Simulation summary

HSE06 run on BSi2P (I-42d, No. 122) finished: theoretical Eg^dir = 0.969 eV
HSE06 run on GeSe (R-3m, No. 166), two-dimensional crystal, 1 layer finished: theoretical Eg^dir = 3.269 eV, hole conductivity effective mass (directional harmonic mean) = 1.609 m_0; vs expt.: GeSe (Pnma): smallest direct gap 1.52 eV (nanostructure, 4 layers, diffuse reflectance)
HSE12s run on AlFe4VSi2 (R-3m, No. 166) finished: theoretical Eg^dir = 1.977 eV
HISS run on MgCdHgS3, (010) film, about 8 Å thick ({100} on the underlying tetragonal axes) finished: theoretical Eg^dir = 2.915 eV
optB86b-vdW run on SnHf2Se6 (C2/m, No. 12) finished: theoretical Eg^dir = 0.710 eV
HISS+SOC run on CdMgSeTe (R3m, No. 160), (11-20) surface, 8.8 Å film finished: theoretical Eg^dir = 2.876 eV
r2SCAN run on CsMgBi (P4/nmm) finished: theoretical Eg^dir = 1.060 eV
HSE06 run on MgPb2SSe2 (P3m1), (11-20) surface, 4.1 Å film finished: theoretical Eg^dir = 3.091 eV